lithium tetrafluoroborate in P$\bar{4}$3m by HSE06@PBE -> calculated min. direct gap 11.56 eV
lanthanum copper oxysulfide in P4/nmm, +1.5% uniaxial strain along [110] by WC -> volume per atom 16.5 Å³ per atom; vs observed: unstrained LaCuOS (P4/nmm): volume = 17.00 Å³/atom (diffraction)
MgGeSe$_3$, atomically thin sheet, on the lattice of CdGeSe3 by PBEsol+D3(BJ) (remark: doubtful) -> vacuum work function 6.69 eV
Nb$_3$ZrCN$_3$ in Pm, -1.2% biaxial strain in the (001) plane by PBEsol -> electronic density of states near the Fermi level (within about 0.2 eV) 0.352 states/eV per atom, elastic strain energy 6.767 meV atom⁻¹, direction-averaged in-plane stress σ$_{ip}$ (positive for tension) -8.285 GPa